[DFT-PBEsol] ordered Sn₀.₇₅Ge₀.₂₅O₂ (C2/m), -1.6% uniaxial deformation along [010]: longest distance from Sn to its first shell of neighbours = 2.086 Å, mean transverse strain = 0.599 %
[DFT-PBEsol] SnSi₆C₇ (R3m), -1.5% uniaxial deformation along [0001]: mean transverse strain = 0.180 %
[GFN1-xTB (tight binding)] GaN: bulk modulus = 98 GPa; vs expt.: bulk modulus = 210 GPa (isotropic average of measured elastic constants)
[PBE+D4] CsCu₃S₂ (C2/m): theoretical smallest direct gap = 0.740 eV
[PET-OMat-S+D3(BJ) (machine-learned potential)] In₄Al₂As₅Sb (P1): elastic Debye temperature = 248.1 K
[PBE+U] CaFeReO6 (Pc): volume = 12.5 Å³ per atom
[PET-MAD-S 1.6 (machine-learned potential)] YLuF6 (P2/m): volume = 14.2 Å³ per atom
[DFT-PBEsol] MnFePdNi (P4mm): theoretical band gap = 0.00 eV